DFT results

Within LDA, Ti2CGe (R-3m) is found to have a DOS near EF (about ±0.4 eV) of 0.548 states/eV per atom. Gd-site Y (Y_Gd) in GdAgSi (P-62m) (on 1 of 9 sublattice sites) was studied in HSE, where its ΔE_sub equals -0.23 eV. Within GGA-PBEsol, Zr substituting for Y (next to 3 As, 2 Bi and 1 Se) in Y4BiAs2Se (P2/m) (1 in 16) is found to have a ΔE_sub of 1.21 eV. Within LDA, a neutral native Te interstitial (Te_i) in ordered ScTe0.5Se0.5 (R-3m) (supercell size: 28 atoms, reference: pure elements) (remark: doubtful: it includes the strain energy of another functional's geometry) is found to have a defect formation enthalpy ΔHf of 2.68 eV. Within GGA-PBEsol, Ba3In2As3P (Cm) is found to have a DOS near EF (about ±0.4 eV) of 0.128 states/eV per atom and a mixing enthalpy with respect to C2/m Ba3In2As4 and C2/m Ba3In2P4 of 11.97 meV/atom. Within HISS, a neutral Mo vacancy in TiMoAlN (P-3m1) (32-atom cell) is found to have a DOS near EF (about ±0.4 eV) of 0.263 states/eV per atom. Within GGA-PBEsol, SrCaSe3S (Aem2) is found to have a reciprocal of the direction-averaged inverse hole effective mass of 0.421 m₀, a polycrystalline shear modulus in the Voigt-Reuss-Hill approximation of 28.74 GPa, an E_VRH of 72.61 GPa, a highest zone-center phonon frequency of the computed cell of 352.6 cm-1, a mixing enthalpy with respect to P4/nbm SrCaSe4 and P4/nbm SrCaS4 of 13.06 meV/atom and a νH of 0.263. Mg2PbSnTe4 (P2/m) was studied in r²SCAN, where its formation energy per atom equals -0.66 eV per atom. CeAgSi2 (Cmcm) was studied in GGA-PBEsol, where its average volume per atom equals 18.7 A^3/atom. Ca2AuGa (Amm2) was studied in SevenNet-l3i5 (machine-learned potential) (remark: doubtful: it relaxed to a cell whose proportions differ from the given one's by over 8%), where its average volume per atom equals 26.8 A^3/atom. BaSrNiPtPb6 (Amm2) was studied in GGA-PBEsol, where its longitudinal sound velocity vl (polycrystalline) equals 2.688 km s⁻¹, its isotropic aggregate VS equals 1.148 km s⁻¹ and its Debye temperature ΘD from the average sound velocity equals 127.3 K. Within r²SCAN, the (11-20) surface of KCrO2 (P6_3/mmc) (4.6 Å thick film) (remark: not the ground state) is found to have an E_vac − E_CBM of 1.73 eV. Within LDA, the (1 0 0) surface of Al6PAs5 (C2) (6.0 Å thick film) is found to have an E_vac − E_CBM of 5.25 eV. A (001)-oriented film of Ni2PtF8 (film thickness ~8 Å, plane indexed on the ordered lattice, H replacing the outermost F atoms) was studied in HSE, where its E_vac − E_CBM equals 3.20 eV. A neutral Al vacancy defect (Vac_Al) in AuCu2AlS4 (I-42m) (supercell of 32 atoms) was studied in r²SCAN, where its DOS near EF (about ±0.4 eV) equals 0.660 states/eV per atom. ZrMnPt2 (P4/mmm) was studied in PBEsol+DMFT, where its maximum long-time d-shell magnetic moment in the paramagnetic phase equals 3.178 μ_B and its highest instantaneous on-site magnetic moment of the d electrons equals 3.420 μ_B. Within HSE, Ba-site Cs (Cs_Ba) in Ba2Zn6Sn3 (P31m) (on 1 of 6 sublattice sites) is found to have a ΔE_sub of 2.01 eV. Within r²SCAN, a neutral Mg antisite on the Se site (Mg_Se) (site 2 of 4) in Mg3Cd3Se4Te2 (P3m1) (supercell of 48 atoms) (remark: doubtful) is found to have a maximum host-atom displacement of 1.210 Å. Within GW (G₀W₀@r2SCAN), Al substituting for Cu in β-CuCNS (R3m) (1 in 8) is found to have a calculated largest gap near EF of 1.495 eV and a calculated electronic gap between occupied and empty levels of 1.495 eV. When undoped CuCNS (beta, hexagonal (rhombohedral), R3m) is measured, the band gap is 3.6 eV (powder, UV-visible absorption). A neutral Pd vacancy defect (Vac_Pd) (next to 6 Nb and 6 Pd) in Nb4Pd5 (I4/mmm) (Nb-rich limit, 27-atom supercell) was studied in r2SCAN+SOC, where its defect formation enthalpy ΔHf equals 1.51 eV. The (0 1 0) surface of InSbTe4 (C2/m) (4.3 Å thick film) was studied in r²SCAN (remark: doubtful: it includes the strain energy of another functional's geometry), where its E_surf equals 0.12 J m⁻². Within r²SCAN, Mo substituting for Co in PtCoO2 (R-3m) (1 in 7) is found to have a unit cell dimension a of 2.859 Å, a lattice constant c of 17.94 Å, an average distance from the impurity site to the 6 nearest atoms of 2.037 Å and a relative change in volume per atom of 3.448 %. Ba2TiSnO6 (Fm-3m) was studied in AM05, where its polycrystalline shear modulus in the Voigt-Reuss-Hill approximation equals 101.4 GPa, its E_VRH equals 251.1 GPa, its νH equals 0.239, its longitudinal sound velocity vl (polycrystalline) equals 6.638 km s⁻¹, its isotropic aggregate VS equals 3.889 km s⁻¹ and its Debye temperature ΘD from the average sound velocity equals 541.7 K. MnFe2Pt (I4/mmm) was studied in GGA-PBEsol (remark: not the ground state), where its unit cell dimension a equals 3.586 Å, its lattice constant c equals 7.948 Å, its ρ_calc equals 11.75 g cm⁻³, its nearest-neighbor distance averaged over all atoms equals 2.536 Å and its closest atom–atom distance equals 2.536 Å.